DFT results

Formula  Symmetry  Case  Functional  Volume [Å³/atom]  measured
InGa3Al2P6  R3  uniaxially strained by +1% along [1-100]  PBEsol  21  -
Co  Fm-3m  -  PBE  11  volume = 11.13 Å³/atom (291 K, diffraction)